Calculated properties

crystal & symmetry & system & theory & remark & result & experimental value \\
\hline
AlB2-type tantalum diboride & - & - & r2SCAN meta-GGA & - & DOS near E_F (about ±0.2 eV) 0.310 states/eV per atom; average electron speed at the Fermi level 9.251 10⁵ m/s & - \\
AlB2-type niobium diboride & - & - & r2SCAN meta-GGA & - & DOS near E_F (about ±0.2 eV) 0.329 states/eV per atom; average electron speed at the Fermi level 8.409 10⁵ m/s & - \\
yttrium disilicide (YSi₂) & P6/mmm, #191 & - & MS2 & - & DOS near E_F (about ±0.2 eV) 0.570 states/eV per atom; average electron speed at the Fermi level 7.140 10⁵ m/s & - \\
NbTa₂C₃ & I4/mmm, #139 & - & RPBE & - & DOS near E_F (about ±0.2 eV) 0.293 states/eV per atom & - \\
tetragonal LaC2 & I4/mmm & at 8 GPa & DFT (PBEsol) & - & DOS near E_F (about ±0.2 eV) 0.306 states/eV per atom; average electron speed at the Fermi level 7.799 10⁵ m/s; Drude ħω_p (rms average over x, y and z) 6.090 eV; Drude ħω_p (ab-plane component) 5.685 eV; ω_p ∥ c 6.828 eV; ρ_0λ averaged over transport directions 11.58 10⁻¹⁶ Ω m² & - \\
ZrNbC & R3m & - & AM05 & - & DOS near E_F (about ±0.2 eV) 0.683 states/eV per atom; average electron speed at the Fermi level 3.760 10⁵ m/s & - \\
bct tin & I4/mmm, #139 & - & r2SCAN meta-GGA & - & DOS near E_F (about ±0.2 eV) 0.519 states/eV per atom; average electron speed at the Fermi level 15.96 10⁵ m/s; Drude ħω_p (rms average over x, y and z) 11.54 eV; Drude ħω_p (ab-plane component) 11.84 eV; ω_p ∥ c 10.91 eV; ρ_0λ averaged over transport directions 6.097 10⁻¹⁶ Ω m² & - \\
rock-salt LuS & Fm-3m & +1.5% biaxial strain in the (001) plane & DFT (PBE) & - & DOS near E_F (about ±0.2 eV) 0.442 states/eV per atom; average electron speed at the Fermi level 8.744 10⁵ m/s; E_strain 6.561 meV per atom; average in-plane stress (tensile positive) 3.637 GPa; Drude ħω_p (rms average over x, y and z) 7.224 eV; Drude ħω_p (ab-plane component) 7.176 eV & - \\
D022 VAl3 & I4/mmm & - & PW91 & doubtful & DOS near E_F (about ±0.2 eV) 0.205 states/eV per atom & - \\
LaIrSi3 & I4mm & - & r2SCAN meta-GGA & - & DOS near E_F (about ±0.2 eV) 0.304 states/eV per atom & - \\
IrPtSi₂ & P4/mmm, #123 & lattice parameters set to IrPtAl₂ values & DFT (PBEsol) & - & DOS near E_F (about ±0.2 eV) 0.706 states/eV per atom; average electron speed at the Fermi level 5.282 10⁵ m/s; Drude ħω_p (rms average over x, y and z) 7.269 eV; Drude ħω_p (ab-plane component) 6.784 eV; ω_p ∥ c 8.152 eV; ρ_0λ averaged over transport directions 6.606 10⁻¹⁶ Ω m² & - \\
Zr₃NbN₄ & P4/mmm, #123 & - & DFT (PBE) & - & DOS near E_F (about ±0.2 eV) 0.363 states/eV per atom & - \\
NaCdSi & P4/nmm, #129 & - & r2SCAN meta-GGA & - & DOS near E_F (about ±0.2 eV) 0.393 states/eV per atom; Drude ħω_p (rms average over x, y and z) 4.573 eV; Drude ħω_p (ab-plane component) 5.318 eV; ω_p ∥ c 2.487 eV; ρ_0λ averaged over transport directions 17.84 10⁻¹⁶ Ω m²; bulk resistivity × MFP, basal plane 13.62 10⁻¹⁶ Ω m² & - \\
antiperovskite Sc₃InB & - & - & DFT (PBE) & - & DOS near E_F (about ±0.2 eV) 0.939 states/eV per atom & - \\
NiAs-type NiTe & P63/mmc & - & DFT (PBEsol) & - & DOS near E_F (about ±0.2 eV) 0.548 states/eV per atom; G_VRH 38.19 GPa; aggregate Young's modulus Y (VRH) 103.5 GPa; second-order elastic constant C11 180.6 GPa; second-order elastic constant C12 101.4 GPa; second-order elastic constant C13 82.27 GPa & - \\
MgCu2-type ZrW₂ & - & (110) in-plane biaxial strain of -0.5% & DFT (PBEsol) & - & DOS near E_F (about ±0.2 eV) 0.461 states/eV per atom; Drude ħω_p (rms average over x, y and z) 4.737 eV; ρ_0λ averaged over transport directions 14.19 10⁻¹⁶ Ω m²; E_strain 1.020 meV per atom; average in-plane stress (tensile positive) -1.815 GPa & - \\
CaCu5 & P6/mmm & on the lattice of YCu5 & LDA+SOC & - & DOS near E_F (about ±0.2 eV) 0.423 states/eV per atom & - \\
BaAu₂ & P6/mmm, #191 & (10-10)-plane biaxial strain: +1%, cell clamped out of plane & optB88-vdW & - & DOS near E_F (about ±0.2 eV) 0.321 states/eV per atom; average electron speed at the Fermi level 6.263 10⁵ m/s; E_strain 1.529 meV per atom; average in-plane stress (tensile positive) 0.976 GPa & - \\
ruthenium aluminide (RuAl) & P-6m2, #187 & lattice parameters set to RuCu values & DFT-LDA & - & DOS near E_F (about ±0.2 eV) 0.697 states/eV per atom; average electron speed at the Fermi level 5.773 10⁵ m/s & - \\
B2 cobalt aluminide & Pm-3m, #221 & - & DFT-LDA & - & DOS near E_F (about ±0.2 eV) 0.389 states/eV per atom; average electron speed at the Fermi level 3.068 10⁵ m/s & - \\
NbRuGe₂ & I-4m2, #119 & - & r²SCAN+rVV10 & - & DOS near E_F (about ±0.2 eV) 0.728 states/eV per atom; average electron speed at the Fermi level 4.214 10⁵ m/s & - \\
titanium hydride (TiH₂) & P4₂/mnm, #136 & - & PW91 & - & DOS near E_F (about ±0.2 eV) 0.338 states/eV per atom & - \\
C49 hafnium disilicide & Cmcm, #63 & - & DFT-LDA & - & DOS near E_F (about ±0.2 eV) 0.229 states/eV per atom & - \\
Sb₂AlP₃ & I-4m2, #119 & - & DFT-LDA & - & DOS near E_F (about ±0.2 eV) 0.269 states/eV per atom & - \\
delta′-niobium nitride & - & - & DFT (PBEsol) & - & DOS near E_F (about ±0.2 eV) 0.200 states/eV per atom; average electron speed at the Fermi level 4.758 10⁵ m/s; Drude ħω_p (rms average over x, y and z) 3.487 eV; Drude ħω_p (ab-plane component) 3.255 eV; ω_p ∥ c 3.911 eV; ρ_0λ averaged over transport directions 20.57 10⁻¹⁶ Ω m² & NbN (Fm-3m): plasma energy = 7.17 eV (film, 295 K, Drude-Lorentz fit to published optical spectra), plasma energy = 10.6 eV (film, ellipsometry), plasma energy = 9.15 eV (film, Drude-Lorentz fit to a published dielectric function) \\
A15 niobium-tin & - & - & SCAN & - & DOS near E_F (about ±0.2 eV) 1.379 states/eV per atom & - \\
NbWC & Pmn2₁, #31 & - & PW91 & - & DOS near E_F (about ±0.2 eV) 0.443 states/eV per atom & - \\
rhombohedral antimony & - & - & DFT (PBE) & doubtful & DOS near E_F (about ±0.2 eV) 0.058 states/eV per atom & - \\
lutetium (Lu) & P6₃/mmc, #194 & -1% [0001] uniaxial strain & DFT (PBE) & - & DOS near E_F (about ±0.2 eV) 1.657 states/eV per atom; average electron speed at the Fermi level 3.136 10⁵ m/s; E_strain 0.745 meV per atom; longitudinal stress in uniaxial tension (+) or compression (−) -0.926 GPa & - \\
B1 niobium carbide & - & +1.5% strain along the [001] axis, no transverse cell relaxation & DFT (PBEsol) & - & DOS near E_F (about ±0.2 eV) 0.368 states/eV per atom; average electron speed at the Fermi level 8.071 10⁵ m/s; Drude ħω_p (rms average over x, y and z) 7.490 eV; Drude ħω_p (ab-plane component) 7.527 eV; ω_p ∥ c 7.415 eV; ρ_0λ averaged over transport directions 7.150 10⁻¹⁶ Ω m² & - \\
AgCuSn2 & P3m1 & - & WC & - & DOS near E_F (about ±0.2 eV) 0.450 states/eV per atom & - \\
Be & P63/mmc & +2.4% uniaxial strain along [0001] & r2SCAN meta-GGA & - & DOS near E_F (about ±0.2 eV) 0.053 states/eV per atom; Drude ħω_p (rms average over x, y and z) 5.483 eV; Drude ħω_p (ab-plane component) 5.892 eV; ω_p ∥ c 4.555 eV; ρ_0λ averaged over transport directions 21.87 10⁻¹⁶ Ω m²; bulk resistivity × MFP, basal plane 19.41 10⁻¹⁶ Ω m² & - \\